Sb (P6_3/mmc) was studied in PBEsol+D3(BJ) (remark: doubtful), where its near-Fermi-level density of states (DOS, window half-width ≈ 0.2 eV) equals 0.426 states/eV per atom and its energy difference ΔE with respect to the Pm-3m phase equals 81.59 meV per atom.
Within SCAN, NbW2Mo (Pm) is found to have a near-Fermi-level density of states (DOS, window half-width ≈ 0.2 eV) of 0.400 states/eV per atom and a mean magnitude of the group velocity on the Fermi surface of 7.912 10⁵ m/s.
Within DFT-PBE, Mn2RhCo (Fm-3m) is found to have a near-Fermi-level density of states (DOS, window half-width ≈ 0.2 eV) of 0.697 states/eV per atom, a mean magnitude of the group velocity on the Fermi surface of 3.342 10⁵ m/s, a spin polarization ratio near the Fermi energy of 79.44 % and a max. atomic spin moment ms of 3.073 μB.
HfNiSi2 (Pmma) was studied in DFT-r2SCAN, where its near-Fermi-level density of states (DOS, window half-width ≈ 0.2 eV) equals 0.387 states/eV per atom.
Within DFT (LDA), ReVS2Se2 (P3m1) (external pressure of 1.5 GPa) is found to have a near-Fermi-level density of states (DOS, window half-width ≈ 0.2 eV) of 0.859 states/eV per atom.
the hafnium niobium silicide HfNbSi4 (Amm2) was studied in DFT-PBEsol, where its near-Fermi-level density of states (DOS, window half-width ≈ 0.2 eV) equals 0.440 states/eV per atom.
Within DFT-PBEsol, the hafnium niobium germanide HfNbGe2 (R-3m) is found to have a near-Fermi-level density of states (DOS, window half-width ≈ 0.2 eV) of 0.575 states/eV per atom and a mean magnitude of the group velocity on the Fermi surface of 3.952 10⁵ m/s.
Within PW91, SiIn (Fm-3m) is found to have a near-Fermi-level density of states (DOS, window half-width ≈ 0.2 eV) of 0.506 states/eV per atom and a mean magnitude of the group velocity on the Fermi surface of 12.02 10⁵ m/s.
the ruthenium palladium nickel silicide RuPd2Ni3Si3 (Amm2) (ε_biax = +1.5% in the (001) plane) was studied in DFT-PBEsol, where its near-Fermi-level density of states (DOS, window half-width ≈ 0.2 eV) equals 0.498 states/eV per atom, its E_strain equals 4.548 meV per atom and its average in-plane normal stress (+ tensile, − compressive) equals 3.945 GPa.
Within DFT (LDA), V6AsN2 (P312) (in the V6PN2 lattice) is found to have a near-Fermi-level density of states (DOS, window half-width ≈ 0.2 eV) of 0.734 states/eV per atom.
Within WC, the titanium silicide TiSi (Cmmm) (external pressure of 2.5 GPa) is found to have a near-Fermi-level density of states (DOS, window half-width ≈ 0.2 eV) of 0.522 states/eV per atom.
Within DFT-PBEsol, Ti4AlC2Sn (P-6m2) (shear strain of +6.75% between the [11-20] and [0001] directions) is found to have a near-Fermi-level density of states (DOS, window half-width ≈ 0.2 eV) of 0.360 states/eV per atom, an E_strain of 21.85 meV per atom and a shear component of the stress tensor of 7.160 GPa.
Sc2AgTiN4 (P-6m2) (-1% biaxial strain in the (0001) plane) was studied in SCAN, where its near-Fermi-level density of states (DOS, window half-width ≈ 0.2 eV) equals 0.139 states/eV per atom.
ScNbSe4 (P-6m2) was studied in TPSS, where its near-Fermi-level density of states (DOS, window half-width ≈ 0.2 eV) equals 1.017 states/eV per atom.
GaBAsSb (Immm) was studied in DFT (LDA), where its near-Fermi-level density of states (DOS, window half-width ≈ 0.2 eV) equals 0.416 states/eV per atom and its mean magnitude of the group velocity on the Fermi surface equals 9.372 10⁵ m/s.
Measurements on FeO (Fm-3m) find an ordered moment of 4.03 μB (for Fe, for the composition Fe₀.₉₉O, at 8 K, by neutron diffraction, on a powder). FeO (Fm-3m) (-1% biaxial strain in the (001) plane) was studied in DFT-PBE, where its near-Fermi-level density of states (DOS, window half-width ≈ 0.2 eV) equals 0.642 states/eV per atom, its mean magnitude of the group velocity on the Fermi surface equals 3.185 10⁵ m/s, its spin polarization ratio near the Fermi energy equals -90.78 % and its max. atomic spin moment ms equals 3.575 μB.
When Pd (Fm-3m) is measured, the shear modulus is 50 GPa (fcc, 293 K), the Young's modulus is 121 GPa, the C11 is 227.1 GPa (single crystal, 300 K) and the C12 is 177.1 GPa (single crystal, 293 K, ultrasonic). Within DFT-PBEsol, Pd is found to have a near-Fermi-level density of states (DOS, window half-width ≈ 0.2 eV) of 2.125 states/eV per atom, a mean magnitude of the group velocity on the Fermi surface of 2.948 10⁵ m/s, a Voigt–Reuss–Hill shear modulus of 50.89 GPa, a VRH Young's modulus of 141.0 GPa, an elastic tensor component C11 of 243.7 GPa and an elastic tensor component C12 of 185.7 GPa.
When Nd2CuO4 (I4/mmm) is measured, the ordered moment is 1.3 μB (for Nd, 0.4 K, neutron diffraction). Within PBEsol+U+D4, T′-Nd2CuO4 (I4/mmm) is found to have a near-Fermi-level density of states (DOS, window half-width ≈ 0.2 eV) of 1.166 states/eV per atom, a spin polarization ratio near the Fermi energy of 93.07 % and a max. atomic spin moment ms of 2.855 μB.
the indium fluoride InF (Pm-3m) was studied in vdW-DF-cx, where its near-Fermi-level density of states (DOS, window half-width ≈ 0.2 eV) equals 0.040 states/eV per atom.
intermetallic Ni4InBi (P-6m2) was studied in DFT-r2SCAN, where its near-Fermi-level density of states (DOS, window half-width ≈ 0.2 eV) equals 0.691 states/eV per atom.
Within WC, intermetallic ScAu2 (P6/mmm) (external pressure of 3 GPa) is found to have a near-Fermi-level density of states (DOS, window half-width ≈ 0.2 eV) of 0.792 states/eV per atom and a mean magnitude of the group velocity on the Fermi surface of 4.294 10⁵ m/s.
intermetallic NiAl (R-3m) was studied in revPBE, where its near-Fermi-level density of states (DOS, window half-width ≈ 0.2 eV) equals 0.421 states/eV per atom, its mean magnitude of the group velocity on the Fermi surface equals 6.107 10⁵ m/s and its energy difference ΔE with respect to the Amm2 phase equals 46.58 meV per atom.
the ruthenium cobalt silicide RuCo3Si4 (R3) (ε_biax = +1.5% in the (10-10) plane) was studied in DFT-PBE, where its near-Fermi-level density of states (DOS, window half-width ≈ 0.2 eV) equals 0.495 states/eV per atom, its spin polarization ratio near the Fermi energy equals -56.68 % and its max. atomic spin moment ms equals 0.325 μB.
Within DFT-PBEsol, ordered Sn0.1Ge0.9 (Imm2) (external pressure of 4 GPa) is found to have a near-Fermi-level density of states (DOS, window half-width ≈ 0.2 eV) of 0.020 states/eV per atom.
the iron cobalt boride Fe3CoB4 (Pm) (ε = -3.6% along [010], all other strain components zero) was studied in DFT-PBEsol, where its near-Fermi-level density of states (DOS, window half-width ≈ 0.2 eV) equals 0.655 states/eV per atom, its spin polarization ratio near the Fermi energy equals -71.29 %, its max. atomic spin moment ms equals 1.182 μB and its uniaxial stress (+ tensile, − compressive) equals -19.01 GPa.
Within DFT-r2SCAN, intermetallic TaMg (Pm-3m) is found to have a near-Fermi-level density of states (DOS, window half-width ≈ 0.2 eV) of 0.788 states/eV per atom.
InB3N4 (P3m1) was studied in RPBE, where its near-Fermi-level density of states (DOS, window half-width ≈ 0.2 eV) equals 0.139 states/eV per atom.
NbMoS3Se (P3m1) (external pressure of 6 GPa) was studied in r2SCAN+rVV10, where its near-Fermi-level density of states (DOS, window half-width ≈ 0.2 eV) equals 0.408 states/eV per atom.
hcp Sc (P6_3/mmc) was studied in DFT-PBE (remark: doubtful), where its near-Fermi-level density of states (DOS, window half-width ≈ 0.2 eV) equals 2.012 states/eV per atom and its mean magnitude of the group velocity on the Fermi surface equals 2.271 10⁵ m/s.
AlNbAs2Cl2 (P2/m) (in the AlNbAs2Br2 lattice) was studied in PBE+D3(BJ), where its near-Fermi-level density of states (DOS, window half-width ≈ 0.2 eV) equals 0.453 states/eV per atom.
Cu was studied in LDA (VWN), where its near-Fermi-level density of states (DOS, window half-width ≈ 0.2 eV) equals 0.296 states/eV per atom and its mean magnitude of the group velocity on the Fermi surface equals 11.00 10⁵ m/s.
Mn3FeSi4 (R3) was studied in DFT-PBE, where its near-Fermi-level density of states (DOS, window half-width ≈ 0.2 eV) equals 0.997 states/eV per atom.